DFT results

1. hexagonal SrPt (P6$_3$/mmc, #194): DFT-r2SCAN density ρ 8.52 g cm⁻³, DOS(E$_F$) 0.34 per eV per atom
2. hexagonal Na$_3$Nb$_3$O$_6$(BO$_3$)$_2$ (P-62m, #189): DFT-r2SCAN heat of formation -2.7 eV atom⁻¹
3. FeSi-type OsSi (P2$_1$3, #198): DFT-r2SCAN density ρ 13.46 g cm⁻³, formation energy ΔE$_{cp}$ relative to the most competing phases -2 meV atom⁻¹, cohesive energy (E$_{coh}$) 6.77 eV atom⁻¹; vs lab value: density 13.71 g/cm³ (FeSi type)
4. Cs2SnI6 (Fm-3m): DFT-HSE06 theoretical E$_g$^dir 0.96 eV
5. rhombohedral Ge$_2$TeBr$_2$ (R-3m, #166): vdW-DF-cx average volume per atom 28 Å^3/atom
6. monoclinic Zr$_2$SnO$_5$ (P2$_1$/c, #14): an independent-particle absorption spectrum (r2SCAN, shifted to HSE06's gap) Δn(589 nm) 0.078, RI at 589 nm 2.44, theoretical offset of the absorption edge above E$_g$ 0.26 eV
7. defect chalcopyrite ZnGa$_2$S$_4$ (I-4, #82), temperature: 300, doping: 19: a relaxation time of 10 fs in r2SCAN peak thermoelectric power factor (PF) for electrons at 300 K with a constant relaxation time of 10 fs 2.0 μW/(cm K²), peak thermoelectric power factor (PF) for holes at 300 K with a constant relaxation time of 10 fs 26.5 μW/(cm K²)
8. orthorhombic Rb$_2$P$_3$ (Fmmm, #69): HSE06 with spin-orbit coupling difference between the direct and fundamental band gaps (HSE06+SOC) 0.00 eV, HSE06 energy gap without minus with spin-orbit interaction 0.00 eV
9. tetragonal Mn$_2$PtAl (I4/mmm, #139): DFT-r2SCAN heat of formation -0.5 eV atom⁻¹
10. trigonal Li$_6$Ba$_2$Au (P-3m1, #164): r2SCAN+rVV10 density ρ 3.29 g cm⁻³, cohesive energy (E$_{coh}$) 2.15 eV atom⁻¹, DOS(E$_F$) 0.52 per eV per atom
11. ScAlSe₃ (C2/m, monoclinic): DFT-r2SCAN ε$_∞$ 6.32
12. rhombohedral Zr$_2$Nb$_3$Al (R-3m, #166): DFT-r2SCAN theoretical band gap 0.0 eV
13. trigonal Li$_3$ScP$_2$ (P-3m1, #164): DFT-HSE06 theoretical band gap 0.4 eV
14. cubic NaTl$_2$AlF$_6$ (Fm-3m, #225): r2SCAN+rVV10 density ρ 6.78 g cm⁻³, formation energy ΔE$_{cp}$ relative to the most competing phases -36 meV atom⁻¹, cohesive energy (E$_{coh}$) 4.51 eV atom⁻¹
15. hexagonal WO$_3$ (P6mm, #183): DFT-r2SCAN density ρ 6.34 g cm⁻³, formation energy ΔE$_{cp}$ relative to the most competing phases 17 meV atom⁻¹, cohesive energy (E$_{coh}$) 6.40 eV atom⁻¹; vs lab value: WO3 (P21/c): density 7.16 g/cm³ (specific gravity), cohesive energy 2439.8 kJ/mol (enthalpy of atomisation at 298.15 K)
16. tetragonal Tl$_4$CuI$_5$ (I4/m, #87): the learned potential PET-MAD energy of the lowest competing structure found relative to the crystal (both relaxed with a machine-learned potential only) -70 meV atom⁻¹
17. Ho$_2$Zr$_2$O$_7$ pyrochlore: G0W0 from r2SCAN (remark: 4f levels left out) lowest direct E$_g$^QP (G0W0 from r2SCAN) 4.78 eV, energy difference between the lowest direct and fundamental quasiparticle gaps (G₀W₀, r²SCAN starting point) 0.05 eV
18. MnScCrSe4 (P2/m): DFT-r2SCAN heat of formation -1.2 eV atom⁻¹
19. tetragonal Mg$_3$Pd$_2$Au$_2$H$_2$ (I4/mmm, #139): DFT-r2SCAN net magnetization 0.0 Bohr magnetons per atom
20. hexagonal SrHgSi (P6$_3$/mmc, #194): DFT-PBEsol resistivity of a square wire of width 8 nm at 300 K 99.6 μΩ·cm
21. Tc2FeGe (Fm-3m): DFT-r2SCAN majority-minus-minority spin polarisation of the current 0.0 %, lowest Drude plasma frequency in any crystal direction 4.51 eV, highest Drude plasma frequency along any direction 4.51 eV, resistivity–mean free path product 10.6 10⁻¹⁶ Ω m², resistivity times electron mean free path along the axis where the product is smallest 10.6 10⁻¹⁶ Ω m², resistivity–mean free path product along the least favorable axis 10.6 10⁻¹⁶ Ω m²
22. Na2PtF6 (P321): DFT-r2SCAN piezoelectric d coefficient for hydrostatic loading 0.0 pC/N, max. piezoelectric shear coefficient d$_{shear}$ 3.2 pC/N, k²_max (thickness-shear mode) 0.3 %
23. α-SnS (Pnma, #62): DFT-HSE06 average volume per atom 25 Å^3/atom; vs lab value: volume 24.31 Å³/atom (diffraction)
24. ScMo3C3 (Pm-3m): DFT-r2SCAN majority-minus-minority spin polarisation of the current 0.0 %, lowest Drude plasma frequency in any crystal direction 4.17 eV, highest Drude plasma frequency along any direction 4.17 eV, ⟨ρλ⟩ 14.2 10⁻¹⁶ Ω m², resistivity times electron mean free path along the axis where the product is smallest 14.2 10⁻¹⁶ Ω m², resistivity–mean free path product along the least favorable axis 14.2 10⁻¹⁶ Ω m²